compound & space group & system & expt. & method & volume [Å³/atom] \\
\hline
C$_{4}$H$_{12}$Br$_{4}$CuN$_{2}$ & C2/c, no. 15 & at 6 GPa & - & HSE06+D3 & 10 \\
Sc$_{2}$AsBi & P4/mmm, no. 123 & - & - & HSE06 & 24 \\
Zn$_{2}$Pb$_{3}$S$_{5}$ & I4/mmm, no. 139 & - & - & HISS+SOC & 23 \\
YGe$_{2}$ & I4$_{1}$/amd, no. 141 & - & - & PET-OMat-S (machine-learned potential) & 22 \\
C$_{7}$H$_{10}$N$_{2}$O$_{2}$ & P-1, no. 2 & at 4 GPa & C7H10N2O2 (P-1) at ambient pressure: volume 9.08 Å³/atom (diffraction) & r2SCAN+D3(BJ) & 7 \\
W$_{2}$B$_{3}$ & Imm2, no. 44 & -0.5% biaxial strain in the (100) plane & - & r²SCAN & 10 \\
VNbSe$_{5}$ & P4/nmm, no. 129 & - & - & PBEsol & 27 \\
CuSrS$_{2}$ & P4/mmm, no. 123 & - & - & SevenNet-0 (machine-learned potential) & 22 \\
trigonal PbBeZn2Te4 & #156 & - & - & BEEF-vdW & 32 \\
stannite ZnCu$_{2}$GeSe$_{4}$ & I-42m, no. 121 & -1% biaxial strain in the (100) plane & unstrained ZnCu2GeSe4 (I-42m): volume 21.73 Å³/atom (diffraction) & SCAN & 21 \\
LaY3Zn3Ga & R-3m & R-3m order with 25% unlike pairs & - & r²SCAN & 24 \\
WHfCSi & R3m, no. 160 & - & - & r²SCAN & 14 \\
Ni$_{2}$Ag$_{7}$ & I4/mmm, no. 139 & started as Immm & - & PBEsol & 15 \\
Zn$_{3}$STe$_{2}$ & P3m1, no. 156 & - & - & r²SCAN & 26 \\
InAuCoPd & Pmmm, no. 47 & - & - & PET-OMat-S (machine-learned potential) & 16 \\
L21 AlFeCo$_{2}$ & - & +2.4% biaxial strain in the (110) plane & - & PET-OMat-S (machine-learned potential) & 12 \\
Fe$_{2}$CuAuO$_{4}$ & P-6m2, no. 187 & - & - & PET-OMat-S (machine-learned potential) & 12 \\
Cu$_{4}$Ru$_{2}$NbTa & Pmm2, no. 25 & -2% uniaxial strain along [001] & - & r²SCAN & 14 \\
MgAg$_{2}$SiO$_{4}$ & I-4, no. 82 & at 2 GPa & - & PBEsol & 13 \\
NdNbO4 & I41/a & - & volume 13.63 Å³/atom (diffraction) & PET-OMat-S (machine-learned potential) & 14 \\
La$_{8}$As$_{4}$Sb$_{3}$P & I4/mmm, no. 139 & +3% uniaxial strain along [001] & - & r²SCAN & 32 \\
MnFe4Co2Pd & I4/mmm & - & - & r²SCAN & 12 \\
Zn$_{3}$HgMg$_{3}$O$_{7}$ & R3m, no. 160 & - & - & r²SCAN & 13 \\
VPO$_{5}$ & P4/nmm, no. 129 & started as P4/nmm & VPO5 (Pnma): volume 11.87 Å³/atom (diffraction) & LAK & 11 \\
AlGaPd$_{2}$Cd$_{4}$ & P-6m2, no. 187 & -2.4% biaxial strain in the (0001) plane & - & SevenNet-l3i5 (machine-learned potential) & 19 \\
Pt$_{5}$Fe & C2/m, no. 12 & -1% biaxial strain in the (100) plane & - & MEAM (force field) & 14 \\
CdCu$_{2}$GeSe$_{2}$Te$_{2}$ & Fmm2, no. 42 & - & - & r²SCAN & 26 \\
ZrBaN$_{2}$ & R-3m, no. 166 & - & - & PBEsol & 16 \\
RaMgPH & P3m1 & - & - & r²SCAN & 23 \\
BaIrPb & P4/nmm & at 2 GPa & - & PET-OMat-S (machine-learned potential) & 29 \\
RbCsO$_{2}$ & C2/c, no. 15 & - & - & r²SCAN & 24 \\
Ge$_{2}$H$_{6}$O$_{2}$S & Cmcm, no. 63 & -0.75% uniaxial strain along [010] & - & PET-OMat-S+D3(BJ) (machine-learned potential) & 14 \\